[MN15] monoclinic ZrO2 (P21/c): calculated energy gap = 7.02 eV; vs measured: band gap = 5.5 eV
[PBEsol+DMFT] Ba3Nb2SnO9 (P-3m1, trigonal), (10-10) biaxial strain, ε∥ = +2%, ε⊥ = 0: calculated energy gap = 0.00 eV
[PBE0@PBE] Ga3Al5N8 (P1), P1 order with 58% unlike pairs: calculated energy gap = 5.33 eV
[vdW-DF-cx] PdSBr (C2/m, monoclinic), +3% isotropic strain within the (001) plane: calculated energy gap = 0.40 eV
[HSE06] Cs2GeCl2At2 (I4/mmm, tetragonal), using the Cs2SnCl2At2 cell parameters: calculated energy gap = 2.31 eV
[HSE06] Ga2Sc3N5 (C2/m, monoclinic): calculated energy gap = 2.22 eV
[SCAN0] silicon diselenide (SiSe2) (Ibam, orthorhombic), -0.75% uniaxial strain parallel to [100]: calculated energy gap = 3.79 eV; vs measured: unstrained SiSe2 (phase not stated): band gap = 2.4 eV
[r2SCAN] RhNi3Cu4 (I4/mmm, tetragonal), at p = 10 GPa: calculated energy gap = 0.00 eV
[r2SCAN] Pb6SiO8 (F-43m, cubic): calculated energy gap = 2.59 eV
[PBEsol] Hf3InP (Cmcm, orthorhombic), +0.8% uniaxial strain parallel to [010]: calculated energy gap = 0.00 eV
[PBEsol] HfCrN (P4/nmm), +2% uniaxial strain along [001], other dimensions held: calculated energy gap = 0.00 eV
[HSE06+D3(BJ)] gray As (R-3m), at 2 GPa: calculated energy gap = 0.00 eV; vs measured: As (grey amorphous) at ambient pressure: band gap = 1.2 eV (300 K)